First-principles data

formula & space group & case & experimental value & theory & result \\
\hline
α-LiFeO2-type LiInO$_{2}$ & - & - & a = 4.312, c = 9.342 Å (single crystal, diffraction) & DFT (PBEsol) & a-axis length 4.339 Å; cell length c 9.269 Å; mass density 5.852 g cm⁻³; average distance from each atom to its closest neighbor 2.174 Å; minimum first-shell coordination distance d$_{min}$ of In 2.174 Å; maximum distance from In to its first-shell neighbors 2.179 Å \\
rock-salt BaSe & Fm-3m & at 2 GPa & BaSe (cubic, Fm-3m) at ambient pressure: density = 5.02 g/cm³ (298 K); BaSe (rocksalt, Fm-3m) at ambient pressure: a = 6.616 Å & DFT (PBEsol) & a-axis length 6.460 Å; mass density 5.329 g cm⁻³; average distance from each atom to its closest neighbor 3.230 Å; minimum first-shell coordination distance d$_{min}$ of Se 3.230 Å; maximum distance from Se to its first-shell neighbors 3.230 Å; volumetric strain -4.387 % \\
cubic GaP & - & - & a = 5.449 Å (zincblende, 298 K), density = 4.14 g/cm³ (zincblende, 300 K) & DFT (PBEsol) & a-axis length 5.438 Å; mass density 4.159 g cm⁻³; average distance from each atom to its closest neighbor 2.355 Å; minimum first-shell coordination distance d$_{min}$ of P 2.355 Å; maximum distance from P to its first-shell neighbors 2.355 Å \\
hexagonal KSnAs & P6$_{3}$mc & - & a = 4.1, c = 12.824 Å (298 K, powder XRD) & DFT (PBEsol) & a-axis length 4.107 Å; cell length c 12.72 Å; mass density 4.160 g cm⁻³; average distance from each atom to its closest neighbor 2.903 Å \\
tetragonal CuTlSe$_{2}$ & I$\bar{4}$2d & - & a = 5.844, c = 11.65 Å (chalcopyrite, 298 K, low-temperature form), density = 7.11 g/cm³ (chalcopyrite, low-temperature form) & DFT (PBEsol) & a-axis length 5.846 Å; cell length c 11.79 Å; mass density 7.022 g cm⁻³; average distance from each atom to its closest neighbor 2.468 Å \\
trigonal B$_{2}$NP & P3m1 & - & - & DFT (PBEsol) & a-axis length 2.876 Å; cell length c 4.853 Å; mass density 3.181 g cm⁻³; average distance from each atom to its closest neighbor 1.689 Å; minimum first-shell coordination distance d$_{min}$ of P 1.844 Å; maximum distance from P to its first-shell neighbors 1.974 Å \\
LiIrGa2 & Fm-3m & at 9 GPa & LiIrGa2 (Fm-3m) at ambient pressure: a = 6.004 Å (diffraction) & DFT (PBEsol) & a-axis length 5.904 Å; mass density 10.93 g cm⁻³; average distance from each atom to its closest neighbor 2.557 Å; minimum first-shell coordination distance d$_{min}$ of Ga 2.557 Å; maximum distance from Ga to its first-shell neighbors 2.557 Å; volumetric strain -5.462 % \\
rock-salt TiN & - & - & a = 4.23 Å, density = 5.43 g/cm³ (theoretical (fully dense) value) & DFT (PBEsol) & a-axis length 4.204 Å; mass density 5.531 g cm⁻³; average distance from each atom to its closest neighbor 2.102 Å; minimum first-shell coordination distance d$_{min}$ of N 2.102 Å; maximum distance from N to its first-shell neighbors 2.102 Å \\